Al3PSb2 (I-4m2, no. 119); GW (G₀W₀@PBE); computed minimum vertical band gap: 1.505 eV
zinc-blende InP (F-43m), +1% biaxial strain in the (111) plane; PET-OMat-S (machine-learned potential); total energy per atom referenced to zero strain: 2.077 meV atom⁻¹; mean in-plane stress (negative in compression): 1.236 GPa
D022 NbGa3; DFT-LDA; average volume per atom: 15.1 Å3/atom [experiment: volume = 15.65 Å³/atom (293 K, diffraction)]
CaMg2Bi2 (P-3m1, no. 164); GGA-PBEsol (remark: without LO-TO splitting); ω_max(Γ): 234 cm^-1
antiperovskite Ca3NSb; GGA-PBE; electron effective mass: 0.15 m0
V2CN (P-6m2, no. 187); r²SCAN; average volume per atom: 10.2 Å3/atom
RuS2 (P4_2/mnm, no. 136); MACE-MPA-0 (machine-learned potential); average volume per atom: 17.5 Å3/atom [experiment: RuS2 (Pa-3): volume = 14.72 Å³/atom (diffraction)]
Os (P6_3/mmc, no. 194), strained +1.5% in shear between [0001] and [1-100]; GGA-PBE; DOS near E_F (about ±0.2 eV): 0.615 states/eV per atom; mean Fermi velocity ⟨v_F⟩: 7.717 10⁵ m/s; total energy per atom referenced to zero strain: 2.536 meV atom⁻¹; shear stress component: 3.804 GPa